Simulation summary

compound & symmetry & case & experiment & method & remark & result \\
\hline
(201) orthorhombic Ni$_{4}$B$_{3}$ surface & - & treated as non-magnetic & - & r2SCAN & - & surface energy 2.5 J/m² \\
orthorhombic perovskite ScSmO$_{3}$ & - & - & ScSmO3 (Pnma): band gap = 5.55 eV (film, ellipsometry) & HSE06 & 4f levels left out & calculated band gap 6.2 eV \\
SrMn(SeO$_{3}$)$_{2}$ & P2$_{1}$/c & neutral manganese-site vacancy & - & r2SCAN+U & - & change of the net moment by a vacancy 3 μB \\
VIr3 & Pm-3m & - & - & PBEsol & - & calculated band gap 0.0 eV \\
AgCuInGaTe4 & I-4 & - & - & r2SCAN & - & magnetic moment 0.0 μB per atom \\
HgAg$_{2}$GeTe$_{4}$ & #82 & - & - & r2SCAN+rVV10 & - & shear modulus 14 GPa; Young's modulus 37 GPa \\
(11-1) Mg$_{2}$Si$_{2}$AsP$_{3}$ surface & #5 & - & - & r2SCAN & - & surface energy 0.9 J/m² \\
MnGa$_{3}$N$_{20}$O$_{56}$ & #1 & - & - & r2SCAN+rVV10 & - & density 2.45 g/cm³; energy above competing phases 8 meV/atom; cohesive energy 3.81 eV/atom \\
Ti$_{3}$Sc$_{2}$Si$_{4}$ & #14 & - & - & r2SCAN+rVV10 & - & volume 16 Å³ per atom \\
IrNiGe$_{2}$ & #31 & - & - & r2SCAN & - & shear modulus 86 GPa; Young's modulus 220 GPa \\
MgB$_{2}$O$_{4}$ & #15 & - & - & r2SCAN, with faces that a learned potential relaxed and DFT didn't & - & formation energy of a 5 nm particle, from slabs that a learned potential relaxed and DFT didn't -2.662 eV per atom \\
Ca7ScTa32O88 & P312 & - & - & r2SCAN & - & volume 13 Å³ per atom \\
Cu$_{4}$Pd$_{3}$Mn & #229 & - & - & r2SCAN & - & bulk modulus 162 GPa \\
bixbyite In$_{2}$O$_{3}$ & #206 & start: r²SCAN & band gap = 2.6 eV (cubic, indirect, forbidden) & GW (G₀W₀@r2SCAN) & - & calculated band gap 2.9 eV \\
Ta$_{16}$Al$_{7}$SbO$_{48}$ & #69 & - & - & HSE06 & - & calculated band gap 0.8 eV \\
SnBe$_{15}$Te$_{8}$S$_{8}$ & #5 & - & - & DD-r2SCANH with spin-orbit coupling & - & calculated band gap 1.8 eV \\
CuSe$_{3}$Br & #53 & - & - & a search for surface states (r2SCAN+rVV10) & may differ on a face or cut of like energy & calculated semilocal surface band gap 1.07 eV \\
AlDyO$_{3}$ & #62 & - & - & HSE06 & 4f levels left out & calculated band gap 7.5 eV \\
zinc-blende BeSe & F-43m & - & - & HSE06 with spin-orbit coupling where it matters, averaged at 300 K, over all directions & - & mean hole mass in HSE06 0.54 mₑ \\
(321) V surface & #229 & - & V (bcc, Im-3m): mean surface energy = 2.5 J/m² & r2SCAN & - & surface energy 2.9 J/m² \\
(131) Sc$_{6}$Se$_{5}$ surface & #12 & - & - & r2SCAN & - & surface energy 0.5 J/m² \\
PaDyO$_{4}$ & #123 & - & - & r2SCAN & - & volume 13 Å³ per atom \\
beta1-ZnNi & #123 & - & volume = 12.19 Å³/atom (diffraction) & r2SCAN & - & volume 12 Å³ per atom \\
BeCaSi$_{2}$N$_{4}$ & #82 & - & - & r2SCAN & - & formation energy -1.1 eV per atom \\